Computed values

With r2SCAN+rVV10, we obtain for B1 rubidium fluoride an atomic volume of 22 Å³ per atom. In the lab, RbF (Fm-3m) shows a volume of 22.43 Å³/atom (diffraction). Calculations on copper zirconium nitride (CuZr6N3) (P-31m, No. 162) with rev-vdW-DF2 yield an atomic volume of 16 Å³ per atom. Calculations on BaLaGaHfO6 (I-4, No. 82) with DFT-r2SCAN yield an atomic volume of 13 Å³ per atom. With DFT-r2SCAN, we obtain for rubidium arsenide (Rb3As) (P6_3/m, No. 176) an atomic volume of 51 Å³ per atom. With r2SCAN+rVV10, we obtain for barium calcium antimonide (BaCaSb) (Pnma, No. 62) an atomic volume of 37 Å³ per atom. Calculations on Sc3HfGeSi7 (Pmm2, No. 25) with DFT-r2SCAN yield an atomic volume of 17 Å³ per atom. Calculations on niobium rhenium silicide (NbReSi) (Ima2, No. 46) with DFT-r2SCAN yield an atomic volume of 15 Å³ per atom. With DFT-r2SCAN, we obtain for lanthanum iron nickel arsenide (LaFeNiAs2) (I-4m2, No. 119) an atomic volume of 18 Å³ per atom. With r2SCAN+rVV10, we obtain for calcium magnesium silicide (CaMgSi) (Pnma, No. 62) an atomic volume of 23 Å³ per atom. In the lab, it shows a volume of 22.68 Å³/atom (100 K, diffraction). With r2SCAN+U, we obtain for manganese indium oxide (Mn7In2O10) (R3m, No. 160) an atomic volume of 14 Å³ per atom. Calculations on Li4PdO4 (C2/m) with DFT-r2SCAN yield an atomic volume of 10 Å³ per atom. Calculations on cesium arsenide (Cs3As) (Im-3, No. 204) with r2SCAN+rVV10 yield an atomic volume of 71 Å³ per atom. Experimentally, Cs3As (P63cm) has a volume of 46.77 Å³/atom (293 K, diffraction). Calculations on hexagonal tungsten carbide (P-6m2, No. 187) with DFT-PBE yield an atomic volume of 11 Å³ per atom. In experiments on it, the volume is 10.38 Å³/atom (300 K, diffraction). With r2SCAN+U, we obtain for radium nickel oxide (RaNiO2) (Cmcm, No. 63) an atomic volume of 18 Å³ per atom. Calculations on BaMnAsF (P4/nmm, No. 129) with r2SCAN+rVV10 yield an atomic volume of 21 Å³ per atom. Calculations on iron zinc arsenide (Fe7ZnAs8) (Pbam, No. 55) with DFT-r2SCAN yield an atomic volume of 16 Å³ per atom.